Computed values

thortveitite-type Mg2P2O7; HSE06@PBE; theoretical largest energy gap near the Fermi level 7.460 eV; theoretical ε(lowest unoccupied) − ε(highest occupied) 7.460 eV
triclinic O3I [P-1, no. 2], freestanding sheet, 1 monolayer; PBE0@PBE; theoretical VBM–CBM gap 4.14 eV
triclinic YInAl6O12 [P1, no. 1]; HSE06@PBE; theoretical VBM–CBM gap 5.18 eV
monoclinic Ba2ZrRuO6 [C2/m, no. 12]; PBE; heat of formation -2.41 eV/atom
monoclinic GeSi2N4 [Pm, no. 6], V(N)^{×} (site 1 of 8), 28-site supercell; WC; total spin moment m_s of the cell 0.998 μB; maximum spin magnetic moment on a single atom 0.327 μB
ordered W0.5Mo0.5S2, S(Mo)^{×} in a sheet, 36-site supercell; HSE06; EA 4.92 eV
Cu2MnGeS4 [Pmn21]; r2SCAN; hole eff. mass (directional harmonic avg.) 0.493 m0; maximum spin magnetic moment on a single atom 4.322 μB; vs lab value: ordered moment = 4.3 μB (for Mn, neutron diffraction)
normal spinel Mg2SnO4 [Fd-3m, no. 227]; r²SCAN+D3(BJ)-ATM; heat of formation -2.52 eV/atom
monoclinic ordered Sn0.5Si0.5O2 [C2, no. 5], (100) surface, 9.9 Å thin film; r2SCAN (remark: doubtful: it includes the strain energy of another functional's geometry); surface energy σ 1.53 J m⁻²
CoPdNi [P3m1]; MACE-MPA-0 (machine-learned potential); frequency of the lowest Γ-point optical mode (negative values denote imaginary frequencies) 98.94 cm-1
Zn3Ga2O6 [R3m], N substituting for O (site 5 of 6), 16.7% N; PBE; a 3.236 Å; unit-cell parameter c 42.59 Å; ⟨d_NN⟩ (dopant site, 4-fold coordination) 2.094 Å; relative variation of the volume per atom 0.943 %
IrAl3 [R-3m], (11-20) surface, 5.8 Å film; PBEsol (remark: doubtful); DOS near E_F (about ±0.2 eV) 0.481 states/eV per atom
tetragonal scheelite BiVO4 [I41/a], (001) surface, 5.8 Å film; optB86b-vdW; ionization potential (IP) 7.42 eV
monoclinic ordered Hf0.5Ti0.5O2 [P2/c, no. 13]; PBEsol (remark: doubtful: it includes the strain energy of another functional's geometry); heat of formation -3.29 eV/atom; vs lab value: HfTiO4 (orthorhombic alpha-PbO2 type, disordered, Pbcn): formation enthalpy = -2034 kJ/mol (powder, 298 K, oxide-melt solution calorimetry with tabulated oxide enthalpies)
monoclinic Ti4NbN5 [C2/m, no. 12], V(Ti)^{×} (site 1 of 2), 30-site supercell; r2SCAN; average outward displacement of the defect's nearest neighbors 0.074 Å; largest atomic shift in the host crystal 0.152 Å
monoclinic Mg2CdO3 [C2/m, no. 12], (100) surface, 6.6 Å thin film; revPBE; theoretical smallest valence-to-conduction band gap at the same k-point 2.103 eV
B1 PbS, (001) surface, 11.8 Å thin film; PBEsol; ionization potential (IP) 4.43 eV; vs lab value: PbS (Fm-3m): ionisation energy = 5 eV (photoemission threshold)
tetragonal CsKH2F4 [I422, no. 97]; LDA; electron effective mass m* 0.51 m0
orthorhombic TiTaSi4 [Amm2, no. 38], (010) surface, 5.3 Å thin film; PBEsol; surface energy σ 2.16 J m⁻²
low-temperature Li3AsO4, V(O)^{×} (site 1 of 3), 32-atom simulation cell, with respect to the elemental phases; PBE (remark: doubtful: it includes the strain energy of another functional's geometry); formation energy 3.04 eV
LiBa3N [P63/mmc], In substituting for Li, 1 in 6; LDA (remark: doubtful: it includes the strain energy of another functional's geometry); substitution energy -1.03 eV
orthorhombic Ti2NbVO8 [Immm, no. 71]; PBEsol (remark: doubtful: it includes the strain energy of another functional's geometry); heat of formation -2.81 eV/atom
rhombohedral Y2O3 [R-3c, no. 167], (0001) surface, 7.6 Å thin film; PET-MAD-S 1.6 (machine-learned potential); surface energy σ 1.61 J m⁻²; vs lab value: Y2O3 (cubic, Ia-3): mean surface energy = 1.66 J/m² (surface enthalpy)
monoclinic ZrTiNbN3 [C2, no. 5]; r2SCAN; a 5.405 Å; cell parameter along the b axis 9.426 Å; unit-cell parameter c 3.118 Å; ρ_calc 7.010 g/cm^3; ⟨d_NN⟩ 2.174 Å; mean interatomic distance between zirconium and its 6 nearest neighbouring atoms 2.227 Å
TiN [I4/mmm], C substituting for N, under +0.75% of biaxial strain in the (001) plane, 1 in 16; PBEsol; a 2.997 Å; unit-cell parameter c 4.198 Å; ⟨d_NN⟩ (dopant site, 6-fold coordination) 2.097 Å; relative variation of the volume per atom 0.172 %
rhombohedral TaVC2 [R-3m, no. 166], Mo(Ta), 1 out of 7; SevenNet-l3i5 (machine-learned potential); substitution energy 1.35 eV
TiSnTaS6 [P3m1], neutral Ti vacancy, 36-atom cell; SCAN; DOS near E_F (about ±0.4 eV) 0.377 states/eV per atom
orthorhombic K2PO3F [Pnma, no. 62], V(K)^{×} (8-fold site), 28-site supercell; AM05 (remark: doubtful: the moment doesn't fit the electron count, so bands are partly filled on this k-mesh); total spin moment m_s of the cell 0.667 μB; maximum spin magnetic moment on a single atom 0.148 μB
rhombohedral GaAl4PAs4 [R3m, no. 160]; PBEsol; theoretical largest energy gap near the Fermi level 1.217 eV; theoretical ε(lowest unoccupied) − ε(highest occupied) 1.217 eV
monoclinic SiO2 [C2/c, no. 15]; r2SCAN; a 8.920 Å; cell parameter along the b axis 4.859 Å; unit-cell parameter c 8.695 Å
rhombohedral Ga2SbBi [R3m, no. 160], (11-20) surface, 8.9 Å thin film; PBEsol; theoretical VBM–CBM gap 0.25 eV
1T-SnS2, freestanding sheet, 4 ML; HSE06@PBE; theoretical smallest valence-to-conduction band gap at the same k-point 2.483 eV; vs lab value: bulk SnS2 (CdI2 type, P-3m1): smallest direct gap = 2.88 eV (single crystal, forbidden direct transitions, optical absorption)